First-principles data

compound; space group; case; expt.; theory; result
Pb3Nb2O8; R-3m; on the lattice of Ba3Nb2O8; -; DD-RSH-CAM; calculated minimum direct energy gap 5.254 eV
Mg₆S₈Zr; #225; -; -; GW (G0W0@HSE06); calculated minimum direct energy gap 3.738 eV
Ga₆InP₇; #160; -; -; TASK; calculated minimum direct energy gap 2.048 eV
Br₆GeK₂Pb; #146; pressurized to 6 GPa; -; r2SCAN+rVV10; calculated minimum direct energy gap 2.988 eV
carborundum; #44; pressurized to 8 GPa; SiC (3C, F-43m) at ambient pressure: smallest direct gap 6.0 eV (298 K); HSE06 hybrid DFT; calculated minimum direct energy gap 2.474 eV
Ga₃N₄Y; #121; -; -; HSE06 hybrid DFT; calculated minimum direct energy gap 3.163 eV
SSe₂TeZn₄; #121; -2% uniaxial strain parallel to [001]; -; HSE06 hybrid DFT; "calculated minimum direct energy gap 2.305 eV; strain energy 1.559 meV/atom; axial stress under uniaxial loading (tensile positive) -0.941 GPa"
Cs₄Pt₂S₂SeTe; #8; pressurized to 6 GPa; -; TASK; calculated minimum direct energy gap 1.829 eV
Br₅IInNa₂Y; #1; -; -; HSE06 hybrid DFT; calculated minimum direct energy gap 4.027 eV
strontium monotelluride; #160; -; SrTe (Fm-3m): smallest direct gap 3.6 eV (optical spectroscopy); DFT-LDA; calculated minimum direct energy gap 2.157 eV
BeCd₂MgTe₄; #111; (001) biaxial strain, ε = -1.6%; -; DD-r2SCANH; calculated minimum direct energy gap 2.740 eV
CsKRbSb; #216; -; -; HSE06 hybrid DFT; calculated minimum direct energy gap 1.461 eV
ordered Ge₀.₅Si₀.₅O₂; #109; +1% uniaxial strain parallel to [110]; -; GW (G0W0@r2SCAN); calculated minimum direct energy gap 6.054 eV
Ruddlesden-Popper distrontium titanate; -; -; -; HSE06 hybrid DFT; calculated minimum direct energy gap 3.699 eV
Ca₂OTe; #129; -; -; DFT (PBEsol); calculated minimum direct energy gap 1.729 eV
Ga7P2As3Sb2; R3m; -; -; HISS; calculated minimum direct energy gap 0.598 eV
Cu₂GaInS₄; #82; +1.5% strain along [110], no Poisson relaxation; -; DD-RSH-CAM; calculated minimum direct energy gap 2.193 eV
Ge3STe2; Cm; -; -; HSE06 hybrid DFT; calculated minimum direct energy gap 1.109 eV
changchengite (BiIrS); -; -; -; vdW-DF3-opt2; calculated minimum direct energy gap 1.076 eV
cubic zinc telluride; -; -; band gap 2.26 eV (cubic, 300 K); mBJ; calculated minimum direct energy gap 2.458 eV
BaF₆S; #5; -; -; HSE06 hybrid DFT; calculated minimum direct energy gap 6.191 eV
ClHK₂O; #11; +2% uniaxial strain parallel to [001]; -; sX-LDA; calculated minimum direct energy gap 5.003 eV
Cs2ZrBr5I; I4mm; -; -; GW (G0W0@PBE); calculated minimum direct energy gap 4.506 eV
Mo₂Se₆W; #8; pressurized to 0.5 GPa; -; M06-SX; calculated minimum direct energy gap 1.828 eV